| crystal | space group | case | method | remark | result | expt. |
|---|---|---|---|---|---|---|
| LuVSe4 | I41/amd | - | DFT (r2SCAN) | - | density ρ 5.593 g/cc; mean nearest-neighbour (NN) spacing 2.358 Å; unit cell dimension a 9.234 Å; length of lattice vector c 7.545 Å; first-shell ⟨d⟩ at the Se site 2.253 Å | - |
| NiAs-type ScTe | - | +2.4% uniaxial strain along [0001], other dimensions held | DFT (PBEsol) | without LO-TO splitting | ω_max(Γ) 218 cm⁻¹ | - |
| BaMg2Sb2 | P-3m1 | - | DFT (r2SCAN) | - | m_h* (harmonic average over directions) 0.275 m₀ | - |
| Ag₂NiRh | P4/mmm | - | MACE-MPA-0 (machine-learned potential) | - | lowest Γ-point phonon frequency excluding acoustic modes (imaginary reported as negative) 89.02 cm⁻¹ | - |
| TeZn | F4̄3m | -0.8% biaxial strain in the (001) plane | DFT (PBEsol) | - | density ρ 5.785 g/cc; mean nearest-neighbour (NN) spacing 2.620 Å; minimum first-shell coordination distance d_min of Te 2.620 Å; longest center-to-vertex distance in the Te coordination polyhedron 2.620 Å; perpendicular strain ε_⊥ along the (001) normal 0.942 % | unstrained TeZn (cubic, F-43m): density 5.67 g/cm³ (single crystal) |
| cubic SZn | - | at 10 GPa | rSCAN | - | calculated lowest direct bandgap 3.200 eV | SZn (sphalerite, F-43m) at ambient pressure: band gap 3.7 eV (0 K) |
| TiAl2 | Cmmm | - | DFT (PBEsol) | - | unit cell dimension a 3.901 Å; cell parameter along the b axis 12.05 Å; length of lattice vector c 3.972 Å; density ρ 3.621 g/cc; mean nearest-neighbour (NN) spacing 2.710 Å | a = 3.959, b = 12.094 Å (diffraction, on the paper's own axes); TiAl2 (I41/amd): density 3.512 g/cm³ (X-ray density) |
| C₄NbTa₃ | Cmmm | - | SevenNet-l3i5 (machine-learned potential) | without LO-TO splitting | ω_max(Γ) 638 cm⁻¹ | - |
| NTiZr | Pmn2₁ | - | DFT (PBEsol) | - | volume 13.9 A^3/atom | - |
| kotulskite (PdTe) | P6₃/mmc | -1.2% uniaxial strain along [0001] | PBE+SOC | - | calculated E_g 0.00 eV | unstrained PdTe (NiAs type, P63/mmc): band gap 0 eV (a metal, no gap) |
| InN₂Sc | P4/nmm | - | DFT (r2SCAN) | - | m_h* (harmonic average over directions) 0.509 m₀ | - |
| AlGaN₂ | R3m | - | DFT (PBEsol) | - | volume 10.9 A^3/atom | - |
| I₂KLi | P4/mmm | - | DFT (PBEsol) | - | Debye temperature from elastic constants 152.4 K | - |
| K₃Mg₄NaSb₄ | I4mm | - | DFT (PBEsol) | - | electron band mass 0.15 m₀ | - |
| defect chalcopyrite Ga₂HgTe₄ | - | - | DFT (PBEsol) | - | density ρ 6.440 g/cc; mean nearest-neighbour (NN) spacing 2.661 Å; unit cell dimension a 6.095 Å; length of lattice vector c 11.80 Å; average Hg-site bond length (4 nearest neighbors) 2.816 Å | density 6.42 g/cm³ (direct experimental density, not x-ray), a = 6.025 Å (tetragonal defect chalcopyrite type) |
| double perovskite Cs2AgInBr6 | Fm-3m | - | DFT (r2SCAN) | - | volume 33.9 A^3/atom | - |
| AgIrRuTi | P3m1 | - | PET-MAD-S 1.6 (machine-learned potential) | without LO-TO splitting | ω_max(Γ) 215 cm⁻¹ | - |
| B2AlP2Sb | P3m1 | - | DFT (LDA) | - | bulk modulus B 112 GPa | - |
| Hf₃N₄Ti | P4/mmm | - | PET-OMAD-S (machine-learned potential) | - | G_VRH 155.8 GPa; polycrystalline Young's modulus (Hill) 386.5 GPa; elastic modulus C11 457.1 GPa; elastic modulus C12 211.5 GPa; elastic modulus C13 88.20 GPa; elastic modulus C33 542.6 GPa | - |
| cubic CNb | - | +0.8% biaxial strain in the (111) plane | AM05 | - | in-plane ρ_0 × λ (⊥ c) 7.259 10⁻¹⁶ Ω m²; c-axis resistivity–mean free path product 6.984 10⁻¹⁶ Ω m²; strain energy 2.420 meV/atom; average in-plane stress (tensile positive) 4.530 GPa | - |
| cubic CZr | - | at 8 GPa | PET-OMAD-S (machine-learned potential) | - | volume 12.3 A^3/atom | CZr (Fm-3m) at ambient pressure: volume 12.98 Å³/atom (298 K, diffraction) |
| HgZn2S3 | P3m1 | - | DFT (PBEsol) | - | bulk modulus B 70 GPa | - |
| BGaNP | P3m1 | +1.5% biaxial strain in the (0001) plane | DFT (PBEsol) | - | volume 12.0 A^3/atom | - |
| hcp Ti | - | -3.6% biaxial strain in the (0001) plane, other dimensions held | DFT (r2SCAN) | doubtful | electron-phonon coupling parameter 0.499 | unstrained Ti (P63/mmc): electron–phonon coupling constant 0.38 (by McMillan's formula, from Tc and Debye temperature, mu* = 0.13) |
| GaN₂Y | P4̄m2 | - | PET-MAD-S 1.6 (machine-learned potential) | without LO-TO splitting | ω_max(Γ) 615 cm⁻¹ | - |
| MgGeN2 | P3m1 | - | mBJ | doubtful | m_h* (harmonic average over directions) 1.016 m₀ | - |
| fluorite-type AuIn₂ | - | - | DFT (r2SCAN) | - | electron-phonon coupling parameter 0.410; electron mean free path at 300 K 15.03 nm | - |
| O₄SiSn | I4̄ | - | LDA+U | - | electron band mass 0.86 m₀ | - |
| antiperovskite InNNi₃ | - | - | PET-OMAD-S (machine-learned potential) | - | bulk modulus B 194 GPa | - |
| AlN₂Sc | P4̄m2 | -1.6% biaxial strain in the (001) plane | PET-MAD-S 1.6+D3(BJ) (machine-learned potential) | - | volume 12.1 A^3/atom | - |
| Os | P63/mmc | at 3 GPa | DFT (PBEsol) | - | unit cell dimension a 2.721 Å; length of lattice vector c 4.300 Å; density ρ 22.92 g/cc; mean nearest-neighbour (NN) spacing 2.663 Å; minimum first-shell coordination distance d_min of Os 2.663 Å; longest center-to-vertex distance in the Os coordination polyhedron 2.721 Å | Os (P63/mmc) at ambient pressure: density 22.48 g/cm³ (directly measured); Os (hexagonal, P63/mmc) at ambient pressure: a = 2.73, c = 4.32 Å |
| hcp Mg | P6₃/mmc | - | vdW-DF-C09 | doubtful | ⟨v_F⟩ 10.58 10⁵ m/s | - |